Computed values

In2Sn (C2/m), (010) surface, 5.0 Å film by PBEsol => WF 4.18 eV
LiRh2As (No. 225), (110) surface, 6.2 Å film by LDA => WF 4.17 eV
TaW (No. 35), (010) surface, 6.9 Å film by PBEsol => WF 4.92 eV
HfSnSe4, substitutional In on the Sn site in a sheet, 25% In by PBEsol => WF 5.94 eV
ε-AuSn2, (100) surface, 10.4 Å film by r²SCAN => WF 4.37 eV
LaFe2P2, slab cut parallel to the (101) plane, about 7 Å thick (on the ordered crystal's own axes) by PBEsol (remark: doubtful) => WF 4.61 eV
C54 titanium disilicide (No. 70), (100) surface, 6.0 Å film by PBEsol => WF 4.03 eV; vs experiment: TiSi2 (Fddd): work function = 3.95 eV
Ni2InSn (Fm-3m), (110) surface, 9.0 Å film by PBE => WF 4.41 eV
ScInAlN3 (No. 156), (11-20) surface, 4.7 Å film by PBEsol => WF 4.38 eV
perovskite YTiO3, (001) surface, 5.2 Å film by PBEsol => WF 2.96 eV
TaMoSe4, isolated sheet by PBE => WF 5.40 eV
Zr2CN (No. 166), (11-20) surface, 6.6 Å film by PBE => WF 3.21 eV
MnNbAs2, slab cut parallel to the (10-10) plane, about 9 Å thick, with Sn for the outermost As by PBEsol => WF 4.58 eV
PtPdSi2 (No. 11), (010) surface, 7.1 Å film by PBEsol => WF 4.87 eV
NiAl5 (C2/m), (100) surface, 13.3 Å film by PBE => WF 4.11 eV
AuAl, (001) film, about 12 Å thick by PBEsol => WF 4.38 eV
Ti2PtZn (P4mm), (110) surface, 4.6 Å film by LDA => WF 4.56 eV
CrB2, (11-20) film, about 7 Å thick, with Mo for the outermost Cr by LDA (remark: doubtful) => WF 5.43 eV
Ga13C2 (No. 166), (11-20) surface, 7.6 Å film by PBE+D3(BJ) => WF 4.07 eV
α-NiS (P63/mmc), (11-20) surface, 3.4 Å film by PBE => WF 4.94 eV
Ti2NbN3 (No. 139), (001) surface, 6.4 Å film by LDA => WF 3.34 eV
TaGeSi (C2), (001) surface, 20.0 Å film by PBE => WF 4.37 eV
TiPtSi2, slab cut parallel to the (010) plane, about 11 Å thick (on the ordered crystal's own axes), with Al for the outermost Si by PBE => WF 4.06 eV
Ba2SrPt3Sb3 (R32), (10-10) surface, 4.5 Å film by optB88-vdW => WF 2.94 eV
body-centered cubic potassium, (111) surface, 7.6 Å film by PBE (remark: doubtful: the k-mesh, or the interpolation on it, may be too coarse) => WF 2.16 eV; vs experiment: K (bcc, Im-3m): work function = 2.3 eV (polycrystal, photoelectric)
TiTaN (No. 65), (100) surface, 7.0 Å film by PBE => WF 3.53 eV
WTiO4 (No. 119), (100) surface, 5.8 Å film by LDA => WF 4.44 eV
Pb2SnSe3 (Immm), (100) surface, 10.7 Å film by r²SCAN => WF 4.12 eV
NaBi3 (No. 194), (0001) surface, 11.2 Å film by PBEsol => WF 3.70 eV
PbS2 (I4/mcm), (100) surface, 6.1 Å film by PBE (remark: doubtful) => WF 4.78 eV
2H graphite (carbon), isolated sheet, 4 layers by LDA => WF 4.60 eV; vs experiment: C (graphene, P63/mmc): work function = 4.6 eV (monolayer)
LiFeP (No. 129), (100) surface, 7.3 Å film by r²SCAN (remark: doubtful) => WF 4.32 eV